DFT results

According to PBE, cubic LuH2 has a formation energy of -0.7 eV per atom. Experiment gives it a formation enthalpy of -208 kJ/mol.

At the PBE+D3 level, orthorhombic LaScO3 (Pnma) shows a formation energy of -3.6 eV per atom.

According to revPBE, D022 VAl3 (I4/mmm) has a formation energy of -0.3 eV per atom. In experiments on VAl3 (I4/mmm), the formation enthalpy is -111 kJ/mol (at 298 K, by calorimetry).

At the HSEsol level, C14 TaMn2 shows a formation energy of 0.1 eV per atom. As measured, it has a formation enthalpy of -43.51 kJ/mol (C14 Laves, MgZn2-type, high-temperature direct synthesis calorimetry).

According to optB86b-vdW, full-Heusler Ru2VSi has a formation energy of -0.5 eV per atom.

At the r2SCAN+rVV10 level, Ca4PrO(BO3)3 (Cm) shows a formation energy of -3.2 eV per atom.

According to PET-OMat (a learned potential that was trained on PBE), at its own relaxed structure and not DFT's, RhGa3 (P42/mnm) has a formation energy of -0.4 eV per atom. When it is measured, the formation enthalpy is -179 kJ/mol, or -0.465 eV per atom (by direct synthesis calorimetry).

According to PET-OMATPES (a learned potential that was trained on r2SCAN), at its own relaxed structure and not DFT's, TiFe (Pm-3m) has a formation energy of -0.2 eV per atom. In experiments on it, the formation enthalpy is -45 kJ/mol (at 298 K, by solution calorimetry).